LiOH (space group P4/nmm), -0.75% uniaxial strain along [100]
functional: HSE06@PBE
theoretical smallest direct gap: 6.159 eV

WMoSe2Te2 (space group P3m1), +0.75% uniaxial strain along [11-20]
functional: GW (G₀W₀@PBE)
theoretical smallest direct gap: 1.504 eV

Cs6ZnSnSe6 (space group Cm), on the lattice of Cs6ZnSnS6
functional: GGA-PBE
theoretical smallest direct gap: 1.712 eV

CaHgSnSe3 (space group P-6)
functional: GGA-PBE
theoretical smallest direct gap: 1.085 eV

WMo3S5Se3 (space group Pm), +6.75% shear strain between [010] and [001]
functional: GW (G₀W₀@PBE)
theoretical smallest direct gap: 1.621 eV

zinc-blende SiGe, +1.2% biaxial strain in the (110) plane
functional: HSE
theoretical smallest direct gap: 1.851 eV

WMo3O12 (space group Pm)
functional: HSE03
theoretical smallest direct gap: 3.356 eV

α-CdSO4, +3% biaxial strain in the (100) plane
functional: r²SCAN
theoretical smallest direct gap: 3.736 eV

Ge4STe3 (space group Pm)
functional: HSE
remark: doubtful: the step to a band edge, which was taken from another method's bands, may not hold here
theoretical smallest direct gap: 0.733 eV

ZrSnS4, 2D form, +0.8% uniaxial strain in its plane, at right angles to a shortest lattice vector
functional: HSE06@PBE
theoretical smallest direct gap: 1.821 eV

vacancy-ordered double perovskite Rb2PtCl6
functional: HSE06@PBE
theoretical smallest direct gap: 3.252 eV

SnSi7 (space group Amm2), +2% biaxial strain in the (001) plane, other dimensions held
functional: GGA-PBEsol
theoretical smallest direct gap: 0.278 eV

LiTaO3 (space group R-3c), +1% uniaxial strain along [0001]
functional: r²SCAN
theoretical smallest direct gap: 3.845 eV
lab value: unstrained LiTaO3 (R3c): smallest direct gap 4.9 eV (298 K)

GaAlN2 (space group Pmn21)
functional: GGA-PBE
theoretical smallest direct gap: 2.647 eV

cubic ZnS
functional: r2SCAN+D4
theoretical smallest direct gap: 2.754 eV
lab value: band gap 3.7 eV (zincblende, 300 K)

BN (space group P63/mmc)
functional: DFT-LDA
theoretical smallest direct gap: 3.412 eV
lab value: BN (hexagonal (layered), P63/mmc): smallest direct gap 6.42 eV (film, 300 K, photocurrent excitation spectroscopy)

cubic CaZrO3
functional: DFT-LDA
theoretical smallest direct gap: 3.524 eV

CaF2 (space group Fm-3m), +1% biaxial strain in the (111) plane, other dimensions held
functional: GW (G₀W₀@PBE)
theoretical smallest direct gap: 11.12 eV
lab value: unstrained CaF2 (fluorite, Fm-3m): smallest direct gap 11.7 eV (single crystal, Γ15-Γ1 interband transition, above exciton peak, reflection spectra)

GeSi2O6 (space group C2), -1% biaxial strain in the (001) plane
functional: PBE+D3(BJ)
theoretical smallest direct gap: 4.928 eV

rhombohedral Al4C3, +3% biaxial strain in the (0001) plane
functional: PBE0
theoretical smallest direct gap: 3.514 eV

GaBAs2 (space group P-4m2), at 4 GPa
functional: PBE0
theoretical smallest direct gap: 1.988 eV

SiO2 (space group Fd-3m)
functional: PBE0@PBE
theoretical smallest direct gap: 7.960 eV
lab value: SiO2 (P42/mnm): optical gap 8.75 eV (single crystal, 290 K, optical absorption threshold)

AgH2AlCO5 (space group Imma), on the lattice of NaH2AlCO5
functional: HSE06@PBE
theoretical smallest direct gap: 4.564 eV

SnSi2O6 (space group C2), on the lattice of GeSi2O6
functional: HSE
theoretical smallest direct gap: 5.350 eV

Sc2InGa2N5 (space group R-3m)
functional: GGA-PBEsol
theoretical smallest direct gap: 2.151 eV

bayerite H3AlO3 (space group P21/c), -3% biaxial strain in the (100) plane
functional: PBE0@PBE
theoretical smallest direct gap: 8.513 eV

K2ClBr (space group R-3m), -2% biaxial strain in the (0001) plane
functional: PBE0@PBE
theoretical smallest direct gap: 6.603 eV

AgLi2F3 (space group I4/mmm)
functional: HSE06@PBE
theoretical smallest direct gap: 4.358 eV

cristobalite-type BPO4, +1% uniaxial strain along [100]
functional: GW (G₀W₀@PBEsol)
theoretical smallest direct gap: 10.77 eV

NaSi2N3 (space group Cmc21), +2.25% shear strain between [100] and [001]
functional: HSE06@PBE
theoretical smallest direct gap: 5.797 eV

GaAl7N8 (space group Pm)
functional: PBEsol+D3(BJ)
theoretical smallest direct gap: 3.647 eV

NaLiS2 (space group P3m1), +1% biaxial strain in the (0001) plane
functional: TASK
theoretical smallest direct gap: 2.172 eV